First-principles data

compound & symmetry & functional & cell volume per atom [Å3/atom] & expt. \\
\hline
Ag$_5$ScY$_4$ & No. 123 & r²SCAN & 23.0 & - \\
InAg$_2$CuBa & No. 107 & PET-OMat-S (machine-learned potential) & 25.1 & - \\
NbTe2 & Cm & r2SCAN+D3(BJ)-ATM & 27.2 & NbTe2 (C2/m): volume 26.20 Å³/atom (diffraction) \\
Y4O2I3Br & Cm & rev-vdW-DF2 & 28.0 & - \\
Zn$_2$Y$_3$Si$_4$ & No. 12 & PET-OMat-S (machine-learned potential) & 19.2 & - \\
HgBaKSb & No. 216 & PET-OMat-S (machine-learned potential) & 37.0 & - \\
rhombohedral praseodymium aluminate & - & GGA-PBEsol & 10.5 & volume 10.78 Å³/atom (diffraction) \\
Zn$_3$MgC$_4$N$_8$ & No. 166 & HSE & 10.8 & - \\
Pd5PbSb & P4/mmm & MACE-MPA-0 (machine-learned potential) & 18.4 & - \\
SrSiH6 & R-3m & r²SCAN & 9.7 & - \\
fluorite-type radium fluoride & - & HISS & 21.7 & volume 21.65 Å³/atom (diffraction) \\
NiCu8Ga6 & R-3 & PET-OMat-S (machine-learned potential) & 14.1 & - \\
Mn$_3$BaAs$_3$ & No. 176 & MACE-MPA-0 (machine-learned potential) & 20.4 & - \\
Ta5Sb4 & I4/m & r²SCAN & 21.1 & volume 20.62 Å³/atom (293 K, diffraction) \\
Zn2InSiAs4 & Fmm2 & PET-OMat-S (machine-learned potential) & 24.1 & - \\
Y$_4$Ba$_3$O$_9$ & No. 146 & HSE & 16.9 & - \\
ScHf4N4 & I4/m & r²SCAN & 12.9 & - \\
SrCaCo4Ga3B & C2 & GGA-PBEsol & 16.1 & - \\
CuTiZr & No. 129 & HSE & 17.5 & - \\
Mo$_5$TiN$_6$ & No. 139 & r²SCAN & 11.5 & - \\
ZnHgSe2 & Cm & Stillinger-Weber (force field) & 25.3 & - \\
Co$_8$Nb$_5$Ta$_3$ & No. 8 & r²SCAN & 14.1 & - \\
GaCoMnNb & No. 216 & GGA-PBEsol & 12.7 & - \\
SnHgCu$_2$SeS$_3$ & No. 8 & r²SCAN & 22.1 & - \\